Computed values

| crystal | symmetry | system | theory | remark | calculated band gap [eV] | measured |
|---|---|---|---|---|---|---|
| ordered NbW0.5Mo0.5O4 | No. 65 | - | DFT-PBEsol | - | 0.00 | - |
| NiAlAsSe | No. 160 | at the lattice parameters of ZnAlAsSe | DFT-HSE06 | - | 0.00 | - |
| Ir2CoPdSi2 | No. 156 | at the lattice parameters of Ir2CoNiSi2 | DFT-HSE06 | - | 0.00 | - |
| CuInSbS4 | Imma | - | LDA+U | - | 0.00 | - |
| karelianite (V2O3) | - | - | PBEsol+SOC | - | 0.00 | V2O3 (C2/c): band gap 0.6 eV (at an unstated temperature) |
| ordered GaSe0.75S0.25 | No. 6 | - | HSE06+D3 | - | 2.10 | - |
| Nb2AlSn3 | No. 43 | - | HISS+SOC | - | 0.00 | - |
| ordered Sb3Te0.5Se1.5 | No. 6 | biaxially strained by +3.6% in the (100) plane, cell otherwise fixed | WC | - | 0.00 | - |
| ordered Sr0.8Ba0.2O | No. 87 | - | DFT-HSE06 | - | 3.99 | - |
| half-Heusler TiPtGe | - | +0.75% [110] uniaxial strain | DFT-PBEsol | - | 0.88 | - |
| Cd3Mg2Cu2As4 | P-3m1 | - | SCAN | - | 0.00 | - |
| Ti2Rh2Co2ZnAl | No. 115 | ordering with P-4m2 symmetry, 100% of pairs unlike | DFT-PBEsol | - | 0.00 | - |
| ordered Ga0.4Sc0.6N | No. 12 | at the lattice parameters of Ga2Al3N5 | GW (G0W0 from PBE) | - | 1.76 | - |
| VGe | P213 | - | BEEF-vdW | - | 0.00 | - |
| Zr2AuIn3 | R-3m | on the lattice of Zr2AuAl3 | DFT-r2SCAN | - | 0.00 | - |
| HfPd2Se6 | No. 12 | biaxially strained by +2% in the (010) plane, cell otherwise fixed | HISS | - | 0.65 | - |
| NiPt3O8 | No. 164 | - | r2SCAN+rVV10 | - | 0.83 | - |
| TaW2ReS8 | No. 8 | +2% strain along [001], no Poisson relaxation | r2SCAN+D3(BJ) | - | 0.00 | - |
| monoclinic FeNbO4 | P2/c | +2% biaxial strain in the (001) plane | DFT-HSE06 | - | 3.16 | unstrained FeNbO4 (monoclinic, P2/c): optical gap 2.04 eV (powder, diffuse reflectance) |
| KTlCdSnSe4 | No. 23 | - | sX-LDA | - | 2.39 | - |
| Heusler NbCo2Al | No. 225 | -1.5% [001] uniaxial strain | vdW-DF2 | - | 0.00 | - |
| Ru2ZnGa | No. 139 | - | DFT-PBEsol | - | 0.00 | - |
| La2Sc6SbAs7 | Imm2 | - | DFT-PBEsol | - | 0.00 | - |
| B-type Sc2O3 | C2/m | at 1.5 GPa | DFT-PBEsol | - | 3.53 | Sc2O3 (Ia-3) at ambient pressure: band gap 6.0 eV (approximate) |
| Cs3NbO2S2 | Imm2 | - | DFT-HSE06 | - | 4.03 | - |
| Sr2RuRhO6 | R-3 | - | mBEEF | - | 0.25 | - |
| Ti3PtS8 | No. 166 | biaxially strained by +4.5% in the (0001) plane, cell otherwise fixed | HSE06+D3 | - | 1.24 | - |
| Zr4PtIn2Ga | I4/mmm | - | HSE03 | - | 0.00 | - |
| Cd3ZnS3Te | Amm2 | - | DFT-HSE06 | doubtful: the gap is so narrow that the bands may be crossed or inverted | 0.11 | - |
| C4H20Cl6Ir2O6 | No. 2 | under biaxial strain of +0.8% in the (001) plane | HSE06+D3(BJ) | - | 3.75 | - |
| SbGaO2Se | No. 99 | biaxially strained by +1.5% in the (001) plane, cell otherwise fixed | vdW-DF-cx | - | 0.50 | - |
| VMo3S7Se | Cm | -3% uniaxial strain along [001] | r2SCAN+D3(BJ) | - | 0.00 | - |